Computed values

When a free-standing 2D crystal of antimony tribromide (R-3) (1 layer) is calculated with r2SCAN+D3(BJ), the cleavage energy is 0.15 J/m².

We ran r2SCAN meta-GGA on a neutral native Al interstitial in Pb₄Al₂TaNbO₁₂ (I4/mmm) (40-atom cell, from the pure elements) (remark: doubtful: it includes the strain energy of another functional's geometry) and found that its formation energy is 1.81 eV.

When a free-standing 2D crystal of InAlS₃ (Cm) (3 layers) is calculated with r2SCAN+D3(BJ) (remark: doubtful), the electron affinity is 5.50 eV.

When the (001) surface plane of stishovite (silicon dioxide) (P4₂/mnm) (4.0 Å film) is calculated with PBE+D3(BJ), the ionization energy is 7.01 eV. As measured, SiO2 (amorphous) has an ionisation energy of 9.4 eV.

We ran DFT (PBEsol) on a (11-20)-oriented cadmium hafnate surface (R3c) (5.5 Å film) and found that its electron affinity is 3.93 eV.

When 2H-tungsten disulphide (P6₃/mmc) is calculated with rev-vdW-DF2, the volume is 18.0 Å³ per atom. Measurements on it find a volume of 17.68 Å³/atom (diffraction).

We ran DFT (PBE) on Rb₄F₂BrCl (P4/m) (remark: doubtful) and found that its hole mass (harmonic mean over directions) is 1.324 m_e.

We ran DFT (PBEsol) on AlGa3N4 (P-43m) and found that its Vickers hardness (empirical estimate) is 16.44 GPa, its longitudinal speed of sound in a polycrystal is 7.865 km/s, its transverse speed of sound in a polycrystal is 4.472 km/s and its elastic Debye temperature is 662.7 K.